Calculations on Na2PdC2 (P-3m1) (ε_[0001] = -2.4%, uniaxial) with rMGGAC yield a calculated Eg^dir of 0.950 eV. Measurements on unstrained Na2PdC2 (P-3m1) find a smallest direct gap of 2.09 eV (powder, diffuse reflectance). Calculations on half-Heusler ScPtSb with PET-OMat-S (machine-learned potential) yield an average lattice thermal conductivity at room temperature of 10.99 W/(m K) and an isotropic average of the lattice thermal conductivity tensor at room temperature in the absence of isotopic disorder of 11.06 W/(m K). With rev-vdW-DF2, we obtain for HfWGe2Si2 (P4mm) a density of states within about 0.2 eV of the Fermi energy of 0.287 states/eV per atom. Calculations on GaScGe2O7 (C2) with SevenNet-l3i5 (machine-learned potential) yield a wavenumber of the lowest-lying optical phonon at the Brillouin zone centre (negative if imaginary) of 54.01 1/cm. Calculations on In2Ga2AsSb3 (Pmm2) with rev-vdW-DF2 yield a wavenumber of the lowest-lying optical phonon at the Brillouin zone centre (negative if imaginary) of -32.65 1/cm. Calculations on Ag2CuZn (P4mm) with PBEsol yield an incompressibility of 126 GPa. Calculations on cubic inverse perovskite Ca3GeO (uniaxially strained by +1.5% along [001], zero transverse strain) with PBEsol (remark: without LO-TO splitting) yield an ω_max(Γ) of 343 1/cm. Calculations on SrCa2SiCl2 (Immm) with PBEsol (remark: doubtful: it relaxed to a cell whose proportions differ from the given one's by over 8%) yield a Γ-point frequency of the computational cell's topmost phonon branch of 296.3 1/cm.